Computed values

DFT (PBEsol) run on TiNb7N8 (P2/m) finished: volume = 10.3 Å³ per atom
PET-MAD-S 1.6 (machine-learned potential) run on ordered Ga0.5Al0.5Sb (No. 160) finished: volume = 29.2 Å³ per atom
r2SCAN meta-GGA run on Ga3AlAs3Sb (Cm), +1.6% uniaxial strain along [001] finished: volume = 24.5 Å³ per atom
r2SCAN meta-GGA run on KLaHfTiO6 (F-43m) finished: volume = 12.8 Å³ per atom
DFT (PBE) run on marcasite iron disulphide (No. 58) finished: volume = 13.7 Å³ per atom; vs measured: volume 13.61 Å³/atom (diffraction)
MACE-MPA-0 (machine-learned potential) run on Cd1 Sn1 Te4 Tl2 (No. 121), +1.5% strain applied along the [110] axis finished: volume = 35.5 Å³ per atom; vs measured: unstrained Cd1 Sn1 Te4 Tl2 (I-42m): volume 32.02 Å³/atom (175 K, diffraction)
PBEsol+D3 run on ordered Cd0.25Mg0.75O (No. 38) finished: volume = 13.6 Å³ per atom
PET-OMat-S (machine-learned potential) run on P2 Pb2 S7 (No. 5) (remark: doubtful: it relaxed to a cell whose proportions differ from the given one's by over 8%) finished: volume = 27.6 Å³ per atom
DFT (PBE) run on ordered Zn0.5Cd0.5Te (No. 115) finished: volume = 32.8 Å³ per atom
PBE+D4 run on Al1 As1 B1 Bi1 (No. 156) finished: volume = 21.9 Å³ per atom
GFN1-xTB (tight binding) run on zinc-blende AlAs (F-43m) finished: volume = 21.7 Å³ per atom; vs measured: volume 22.67 Å³/atom (diffraction)
r2SCAN meta-GGA run on antiperovskite lithium oxide chloride finished: volume = 11.7 Å³ per atom
DFT (PBE) run on Bi7 Sb1 (No. 160), -1% strain applied along the [0001] axis finished: volume = 36.2 Å³ per atom
DFT (PBE) run on ordered PbTe0.5S0.5 (No. 123) finished: volume = 32.0 Å³ per atom
DFT (PBEsol) run on N1 S1 Ta2 (No. 38) finished: volume = 13.8 Å³ per atom
DFT (PBE) run on Co3 Ni1 Si8 (No. 139), biaxially strained by +1% in the (001) plane finished: volume = 13.1 Å³ per atom
DFT (PBEsol) run on In1 N5 Sc2 Y2 (No. 107), biaxially strained by +2% in the (001) plane finished: volume = 13.1 Å³ per atom
GFN1-xTB (tight binding) run on ordered Sn0.25Si0.25Ge0.5 (No. 12), biaxially strained by +1% in the (001) plane finished: volume = 25.7 Å³ per atom
DFT (PBE) run on Ag2 Cu1 In1 (No. 25) finished: volume = 17.6 Å³ per atom
MACE-MPA-0 (machine-learned potential) run on C8 Li2 Pd3 S1 (No. 166) (remark: doubtful: it relaxed to a cell whose proportions differ from the given one's by over 8%) finished: volume = 15.2 Å³ per atom
CHGNet 0.3.0 (machine-learned potential) run on Li2 Nb1 O6 Ta1 (No. 148), at p = 12 GPa finished: volume = 10.2 Å³ per atom
EAM (force field) run on Fe7Co (Im-3m), -2% biaxial strain in the (001) plane finished: volume = 11.5 Å³ per atom
DFT (PBEsol) run on Co1 Si1 V1 (No. 216) finished: volume = 12.9 Å³ per atom; vs measured: Co1 Si1 V1 (Pnma): volume 12.23 Å³/atom (293 K, diffraction)
DFT (PBEsol) run on C1 Ge2 N4 (No. 41) finished: volume = 14.8 Å³ per atom